Simulation summary

With DFT-r2SCAN, we obtain for Sc1 Si1 V1 in P-62m a magnetization M of 0.00 Bohr magnetons per atom. Calculations on KCdGeAs2 in P-1 with r²SCAN+rVV10 yield an enthalpy of formation of -0.39 eV per atom. Calculations on C3 Mo2 V1 in P6_3/mmc with DFT-PBE yield a magnetization M of 0.00 Bohr magnetons per atom. With DFT-PBE, we obtain for Co2 Ge2 Pr1 in I4/mmm (spin polarization neglected) an enthalpy of formation of -0.57 eV per atom. With DFT-r2SCAN, we obtain for Cu1 F3 Tl1 in I4/mcm a mean atomic volume of 14.4 A^3/atom. Calculations on Cs6La2I7Br5 in P1 with r²SCAN+rVV10 yield an enthalpy of formation of -1.96 eV per atom. When ZnSc2S4 (Fd-3m) is measured, the band gap is 2.07 eV (powder, diffuse reflectance). With G0W0 from r²SCAN, we obtain for spinel ZnSc2S4 (gap: G0W0, wavelength: 480, thickness: 500) a one-shot GW gap Eg to which the spectrum is adjusted of 2.05 eV. When Cs1 I3 V1 (P63/mmc) is measured, the ordered moment is 1.6 μB (CsNiCl3 type, for V, extrapolated to 0 K). With DFT-r2SCAN, we obtain for Cs1 I3 V1 in P6_3/mmc a maximum local magnetic moment of 2.63 μB, a volume magnetization μ0M of 0.00 T and an energy change from FM to the most stable non-FM ordering of -69 meV per magnetic atom. With r²SCAN+rVV10, we obtain for KCdAlSb2 in Cmme a magnetization M of 0.00 Bohr magnetons per atom. With r²SCAN+D4, we obtain for H3 Lu1 O3 in P6_322 an enthalpy of formation of -1.97 eV per atom. Calculations on Cu1 F6 K1 Ni1 in P4/nmm with DFT-r2SCAN yield an enthalpy of formation of -2.21 eV per atom. With DFT-r2SCAN, we obtain for Al1 Ga1 Lu2 O6 in P2_1/c an enthalpy of formation of -3.29 eV per atom. Calculations on Cu2 S1 in P-3m1 with r²SCAN+rVV10 yield a magnetization M of 0.00 Bohr magnetons per atom. Calculations on Li4GeO3(O2) in P21 with DFT-HSE06 yield a calculated Eg^dir of 4.48 eV. With DFT-HSE06, we obtain for MgBe4SiP2 in R-3m a calculated Eg of 0.43 eV. With HSEsol, we obtain for Mg2 Se4 Sn1 in I-4 an enthalpy of formation of -0.94 eV per atom. In the lab, Ni3B (Pnma) shows a formation enthalpy of -88.9 kJ/mol, or -0.23 eV/atom (orthorhombic, 298 K). With the RPA on formation and cohesion (on PBEsol's orbitals), we obtain for Ni3B in Pnma an energy of formation from the elements within the RPA of -0.18 eV per atom. Calculations on As1 N1 Yb3 in Pm-3m with DFT-r2SCAN yield an enthalpy of formation of -1.29 eV per atom. Calculations on Bi1 In1 S2 in P2_1/m with r²SCAN+rVV10 yield a magnetization M of 0.00 Bohr magnetons per atom. Calculations on Ag1 Li2 P1 in P6_3/mmc with DFT-r2SCAN yield a magnetization M of 0.00 Bohr magnetons per atom. Calculations on Al1 Ga1 Ge2 Te2 in P-3m1 with DD-RSH-CAM with spin-orbit coupling yield a calculated energy by which the lowest direct gap exceeds the band gap with the DD-RSH-CAM functional of 0.00 eV. Calculations on C15 HfFe2 in Fd-3m with DFT-r2SCAN yield a mean atomic volume of 14.5 A^3/atom. With r²SCAN+D4, we obtain for SOCl2 in Pnma a calculated Eg of 3.84 eV. With PBEsol+DMFT at 600 K with a fixed double counting, we obtain for B2 MnNi (double counting: fixed, kelvin: 600) a spectral weight on magnetic ions normalised to the total at the poorer edge of the DMFT energy gap, assigned 0 if there is no gap or a broad band sets it of 0.0 %. Calculations on Li2 O4 W1 in P2_1/c with DFT-HSE06 yield a magnetization M of 0.00 Bohr magnetons per atom. With r²SCAN+rVV10, we obtain for Cu2 Na2 S4 Zr1 in C2/m a mean atomic volume of 18.2 A^3/atom. When Ca1 Mn2 Sb2 (P-3m1) is measured, the ordered moment is 3.4 μB (for Mn, neutron diffraction). Calculations on Ca1 Mn2 Sb2 in P-3m1 with DFT-r2SCAN yield a maximum local magnetic moment of 4.24 μB, a volume magnetization μ0M of 0.00 T and an energy change from FM to the most stable non-FM ordering of -234.9 meV per magnetic atom. In the lab, Ag1 Se1 Tl1 (TiNiSi type, Pnma) shows a density of 8.93 g/cm³ (X-ray diffraction). Calculations on Ag1 Se1 Tl1 in P4/nmm with r²SCANh yield a calculated Eg^dir of 1.49 eV and a volumetric mass density of 8.36 g cm⁻³. With DFT-r2SCAN, we obtain for H5 Li3 Mn1 in P4/mbm a mean atomic volume of 8.1 A^3/atom. With HSEsol, we obtain for Ba1 I4 Mg1 in P2_1/c a magnetization M of 0.00 Bohr magnetons per atom. With DFT-r2SCAN, we obtain for Li9 Pb2 Zn9 in I-4 a calculated Eg of 0.00 eV. With DFT-PBEsol, we obtain for Be1 Co2 Fe1 in Fm-3m a calculated Eg of 0.00 eV.